Q: What does GW (G0W0@HSE06) give for the point defect Ba_Sr in orthorhombic strontium peroxide (SrO2) (Cmcm) (with 12.5% barium)?
A: The calculated width of the largest electronic gap close to EF is 5.567 eV and the calculated energy of the lowest unoccupied state relative to the highest occupied state is 5.567 eV.

Q: What does DFT (r2SCAN) give for a neutral Ba-on-Sr antisite in BaSr2CrF8 (P-1) (36-atom cell)?
A: The calculated width of the largest electronic gap close to EF is 2.617 eV and the calculated energy of the lowest unoccupied state relative to the highest occupied state is 2.617 eV.

Q: What does DFT-PBEsol give for the point defect Zr_V in gurimite (barium orthovanadate) (1 out of 4)?
A: The calculated width of the largest electronic gap close to EF is 3.078 eV and the calculated energy of the lowest unoccupied state relative to the highest occupied state is 0.315 eV.
Measurements on undoped Ba3V2O8 (R-3m) find a band gap of 3.8 eV (powder, diffuse reflectance).

Task: estimate the hybrid DFT (HSE06) result for trigonal NaSrLaF6 (P3).
Answer: calculated width of the largest electronic gap close to EF 9.370 eV and calculated energy of the lowest unoccupied state relative to the highest occupied state 9.370 eV

Task: estimate the HISS result for the point defect V_S (q = 0) (next to 1 Pb and 2 Sn) in monoclinic PbSnSSe (Pm) (32-atom simulation cell).
Answer: calculated width of the largest electronic gap close to EF 0.616 eV and calculated energy of the lowest unoccupied state relative to the highest occupied state 0.616 eV

Task: estimate the LMBJ result for monoclinic MgAl6HfN8 (C2/m).
Answer: calculated width of the largest electronic gap close to EF 2.361 eV and calculated energy of the lowest unoccupied state relative to the highest occupied state 2.361 eV

Task: estimate the r2SCAN+rVV10 result for the point defect Cu_i (q = 0) in monoclinic Mo2SSeTe2 (Pm) (36-atom simulation cell).
Answer: calculated width of the largest electronic gap close to EF 0.619 eV and calculated energy of the lowest unoccupied state relative to the highest occupied state 0.000 eV

Q: What does r2SCAN+D4 give for monoclinic MgAu2F8 (C2/m)?
A: The calculated width of the largest electronic gap close to EF is 2.267 eV and the calculated energy of the lowest unoccupied state relative to the highest occupied state is 2.267 eV.